Simulation summary

rhombohedral YGa3O6 (space group R3, no. 146) by PBEsol -> average volume per atom 11 Å3/atom
orthorhombic CsCNS (space group Pnma, no. 62) by PET-OMAD-S+D3(BJ) (machine-learned potential) -> average volume per atom 24 Å3/atom [expt.: volume = 26.31 Å³/atom (diffraction)]
tetragonal ordered Sn0.5Ge0.5S2 (space group I4_1/a, no. 88) by rev-vdW-DF2 -> average volume per atom 24 Å3/atom
rhombohedral BiSb3I12 (space group R3, no. 146) by PET-OMat-S+D3(BJ) (machine-learned potential) -> average volume per atom 41 Å3/atom